Simulation summary

InAl₂Sb₂As (P3m1, no. 156) | optB88-vdW | volume per atom 29.7 Å³/atom
B2 TiPd | GGA-PBE | volume per atom 16.0 Å³/atom [expt.: volume 16.08 Å³/atom (diffraction)]